DFT results

At the PBE+U level, CoNbO2F2 (C2/c) shows an atomic volume of 13 Å³ per atom.
At the r2SCAN meta-GGA level, trigonal CuZn2O3 (P3m1) shows an atomic volume of 12 Å³ per atom.
According to DFT-LDA, rhombohedral tetraaluminium tricarbide (R-3m) (+3% biaxial strain in the (0001) plane) has an atomic volume of 12 Å³ per atom. Measurements on unstrained Al4C3 (R-3m) find a volume of 11.42 Å³/atom (diffraction).
At the EAM (force field) level, orthorhombic PtAgCuAl (Pmmm) (at 6 GPa) (remark: doubtful: it relaxed to a cell whose proportions differ from the given one's by over 8%) shows an atomic volume of 14 Å³ per atom.
According to MACE-MPA-0 (machine-learned potential), tetragonal Hf2Zn (I4/mmm) has an atomic volume of 20 Å³ per atom.
According to revTPSS, monoclinic Sc4In3YN8 (Pm) has an atomic volume of 12 Å³ per atom.
At the SevenNet-l3i5 (machine-learned potential) level, rhombohedral CdAl4 (R-3m) shows an atomic volume of 18 Å³ per atom.
At the DFT (PBEsol) level, tetragonal KNaNiF4 (I4mm) shows an atomic volume of 14 Å³ per atom.
At the GFN1-xTB (tight binding) level, trigonal Si5C (P3m1) shows an atomic volume of 18 Å³ per atom.
At the DFT (PBE) level, CoSe (Cmcm) (-1% biaxial strain in the (001) plane) shows an atomic volume of 15 Å³ per atom. Measurements on unstrained CoSe (P63/mmc) find a volume of 15.12 Å³/atom (diffraction).
According to DFT (PBEsol), monoclinic ordered ZnS0.75Te0.25 (Cm) has an atomic volume of 21 Å³ per atom.
At the DFT (PBE) level, NaLiTa2O6 (R3) (-1.5% uniaxial strain along [0001]) shows an atomic volume of 12 Å³ per atom.
According to DFT (PBEsol), tetragonal vanadyl molybdate (I4mm) has an atomic volume of 16 Å³ per atom. Measurements on VMoO5 (P4/n) find a volume of 13.30 Å³/atom (diffraction).
According to DFT-LDA, cubic PdNiSi (F-43m) has an atomic volume of 14 Å³ per atom.
According to PBE+D3(BJ), orthorhombic ordered Ta0.5Nb0.5WS4 (Pmm2) has an atomic volume of 18 Å³ per atom.
At the DFT (PBEsol) level, orthorhombic TiTaGe2Si2 (F222) (-1.5% uniaxial strain along [100]) shows an atomic volume of 15 Å³ per atom.
According to MACE-MPA-0 (machine-learned potential), orthorhombic Ru2Rh3CoAl6 (Pmmm) (-3% uniaxial strain along [001]) has an atomic volume of 13 Å³ per atom.
According to DFT (PBE), rhombohedral Li4PdCdPb2 (R3m) has an atomic volume of 19 Å³ per atom.
According to PET-OMat-S (machine-learned potential), tetragonal Fe2Co3Ni3 (P-4m2) (+0.5% biaxial strain in the (001) plane) has an atomic volume of 11 Å³ per atom.
At the DFT-LDA level, monoclinic Co3Ni2Si10 (C2/m) shows an atomic volume of 12 Å³ per atom.
According to DFT (PBE), orthorhombic ordered Na2AuSb0.5As0.5 (Amm2) has an atomic volume of 25 Å³ per atom.
According to DFT-LDA, orthorhombic LiInOTe (Pmm2) has an atomic volume of 20 Å³ per atom.
At the MACE-MPA-0 (machine-learned potential) level, Zn3SSe2 (I-4m2) (-2% uniaxial strain along [001]) shows an atomic volume of 22 Å³ per atom.
At the SevenNet-0 (machine-learned potential) level, bromellite (beryllium monoxide) shows an atomic volume of 7 Å³ per atom. In experiments on BeO (P63mc), the volume is 6.90 Å³/atom (diffraction).